First-principles data

TiTaSi$_4$ (titanium tantalum silicide) (F222) by SevenNet-l3i5 (machine-learned potential) => cell volume per atom 14.5 A^3/atom
Hg4S2TeSe (Pm) by MACE-MPA-0 (machine-learned potential) => cell volume per atom 30.5 A^3/atom
AlGaIn2O6 (R3) by GGA-PBE => cell volume per atom 11.1 A^3/atom
SnS$_2$ (tin disulfide) (Fdd2) by PET-OMAD-S (machine-learned potential) (remark: doubtful: it relaxed to a cell whose proportions differ from the given one's by over 8%) => cell volume per atom 27.4 A^3/atom
NiIrGeSi (Pmm2) by SevenNet-0 (machine-learned potential) => cell volume per atom 13.8 A^3/atom
VNb$_2$CN$_2$ (I4/mmm) by r²SCAN => cell volume per atom 10.4 A^3/atom
Mn-Ni-In-Ga compound Mn$_3$Ni$_6$InGa$_2$ (P-3m1) by PET-OMat-S (machine-learned potential) => cell volume per atom 12.7 A^3/atom
CuAuO$_4$F$_2$ (C2) by PBE+D3(BJ) => cell volume per atom 13.3 A^3/atom
Y-Cu compound YCu$_2$ (Imma) by r²SCAN => cell volume per atom 17.6 A^3/atom; vs experiment: volume 18.07 Å³/atom (diffraction)
Zn$_3$CdSe$_3$Te (Pmm2) by PET-OMat-S (machine-learned potential) => cell volume per atom 26.6 A^3/atom
TiSiO$_4$ (titanium orthosilicate) (P2) by LDA => cell volume per atom 14.1 A^3/atom
Pt2AuAg (C2/m) by PET-OMAD-S (machine-learned potential) => cell volume per atom 15.8 A^3/atom